First-principles data

ZnMoO4 (C2/m), F substituting for O (site 3 of 5), 1 in 16 by HSE06 hybrid DFT → unit-cell parameter a 10.33 Å, b lattice parameter 9.232 Å, lattice parameter c 7.177 Å, mean nearest-neighbor distance dNN of the dopant site 1.982 Å, ΔV_atom/V_atom -0.206 %
β-AgAlO2, indium substitutional on silver (InAg), 1 out of 8 by r2SCAN meta-GGA → unit-cell parameter a 5.390 Å, b lattice parameter 7.021 Å, lattice parameter c 5.461 Å, ⟨dNN⟩ (dopant site, 4-fold coordination) 2.461 Å, ΔV_atom/V_atom 1.447 %
PdAg2 (Pnma) by r2SCAN meta-GGA → unit-cell parameter a 7.745 Å, b lattice parameter 2.804 Å, lattice parameter c 9.188 Å
Sn3Ge4Se2Te5 (Cm), Sb substituting for Ge (site 1 of 4), 25% Sb by r2SCAN meta-GGA → unit-cell parameter a 7.798 Å, b lattice parameter 4.434 Å, lattice parameter c 24.15 Å, ⟨dNN⟩ (dopant site, 6-fold coordination) 3.093 Å, ΔV_atom/V_atom 2.300 %
La2BiO2 (I4/mmm) by r2SCAN meta-GGA → unit-cell parameter a 4.073 Å, lattice parameter c 14.23 Å [expt.: a = 4.084 Å (powder)]
Ga4TeSe2S (P3m1, #156), arsenic substitutional on sulfur (AsS), 1 out of 4 by r²SCAN+D3(BJ) → unit-cell parameter a 3.803 Å, lattice parameter c 15.96 Å, ⟨dNN⟩ (dopant site, 3-fold coordination) 2.423 Å, ΔV_atom/V_atom -0.429 %
Co4InO8 (F-43m, #216) by r2SCAN meta-GGA → unit-cell parameter a 8.148 Å
CaRhP (P213, #198) by r2SCAN meta-GGA → unit-cell parameter a 6.167 Å, D_calc 4.926 g/cc, mean nearest-neighbour distance 2.507 Å, closest atom–atom distance 2.247 Å
Cd7ZnS8 (Imm2, #44) by r2SCAN meta-GGA → unit-cell parameter a 7.724 Å, b lattice parameter 10.75 Å, lattice parameter c 7.738 Å
Sr2SnS3 (C2/c) by GGA-PBEsol → unit-cell parameter a 13.24 Å, b lattice parameter 5.953 Å, lattice parameter c 8.356 Å, D_calc 4.144 g/cc, mean nearest-neighbour distance 2.853 Å, β angle of the conventional unit cell 108.4 deg
Y2Rh3Sn5 (P21, #4) by r2SCAN meta-GGA → unit-cell parameter a 4.410 Å, b lattice parameter 7.229 Å, lattice parameter c 13.37 Å
SrAu3Zn2 (P6/mmm, #191) by r2SCAN meta-GGA → unit-cell parameter a 5.825 Å, lattice parameter c 4.103 Å
MgZnSSe (P63mc, #186) by HSE06 hybrid DFT → unit-cell parameter a 4.028 Å, lattice parameter c 13.04 Å, D_calc 3.638 g/cc, mean nearest-neighbour distance 2.404 Å, closest atom–atom distance 2.352 Å
Al4Ti3O12 (R-3) by HSE06 hybrid DFT → unit-cell parameter a 4.837 Å, lattice parameter c 26.09 Å, D_calc 4.180 g/cc, mean nearest-neighbour distance 1.864 Å, average distance between Ti and its 6 nearest neighbours 1.965 Å
Au8Ag3In2 (Cmmm, #65), aluminum substitutional on indium (AlIn), 1 out of 4 by r2SCAN meta-GGA → unit-cell parameter a 7.786 Å, b lattice parameter 16.75 Å, lattice parameter c 3.934 Å, ⟨dNN⟩ (dopant site, 8-fold coordination) 2.731 Å, ΔV_atom/V_atom -1.634 %
rutile-type IrO2, copper substitutional on iridium (CuIr), 1 out of 16 by r2SCAN meta-GGA → unit-cell parameter a 4.484 Å, lattice parameter c 3.154 Å, ⟨dNN⟩ (dopant site, 6-fold coordination) 2.003 Å, ΔV_atom/V_atom -0.364 %
SrLaPt2P2 (P63/mmc, #194) by r2SCAN meta-GGA → unit-cell parameter a 4.171 Å, lattice parameter c 17.20 Å
Au7Ag3Sn2 (P2/m), In substituting for Sn, 1 in 4 by r2SCAN meta-GGA → unit-cell parameter a 3.974 Å, b lattice parameter 4.099 Å, lattice parameter c 14.71 Å, ⟨dNN⟩ (dopant site, 8-fold coordination) 2.852 Å, ΔV_atom/V_atom -0.301 %
delta-FeAl3Si2 (Pbcn, #60) by r2SCAN meta-GGA → unit-cell parameter a 6.026 Å, b lattice parameter 6.028 Å, lattice parameter c 9.394 Å
LaCu2, film with its surfaces parallel to the (110) planes, approximately 13 Å thick by GGA-PBEsol → unit-cell parameter a 5.623 Å, b lattice parameter 15.26 Å, mean nearest-neighbour distance 2.592 Å, thickness d from the bottommost to the topmost atom 10.93 Å
sphalerite (ZnS), B atom occupying a Zn lattice site, 1 in 27 by r2SCAN meta-GGA → unit-cell parameter a 5.369 Å, ⟨dNN⟩ (dopant site, 4-fold coordination) 2.008 Å, ΔV_atom/V_atom -1.147 %
Sr3NBi (Pm-3m, #221), sulfur substitutional on nitrogen (SN), 1 out of 7 by r2SCAN meta-GGA → unit-cell parameter a 5.283 Å, ⟨dNN⟩ (dopant site, 6-fold coordination) 2.855 Å, ΔV_atom/V_atom 3.447 %
tetragonal spinel ZnV2O4, tin substitutional on vanadium (Sn_V), 1 out of 8 by GGA-PBEsol → unit-cell parameter a 5.917 Å, lattice parameter c 8.398 Å, ⟨dNN⟩ (dopant site, 6-fold coordination) 2.074 Å, ΔV_atom/V_atom 2.862 %
WMo3Se5Te3 (P1, #1), arsenic substitutional on tellurium (AsTe) (next to 2 Mo and 1 W), 1 out of 6 by r²SCAN+D3(BJ) → unit-cell parameter a 3.376 Å, b lattice parameter 5.834 Å, lattice parameter c 13.82 Å, ⟨dNN⟩ (dopant site, 3-fold coordination) 2.543 Å, ΔV_atom/V_atom -1.364 %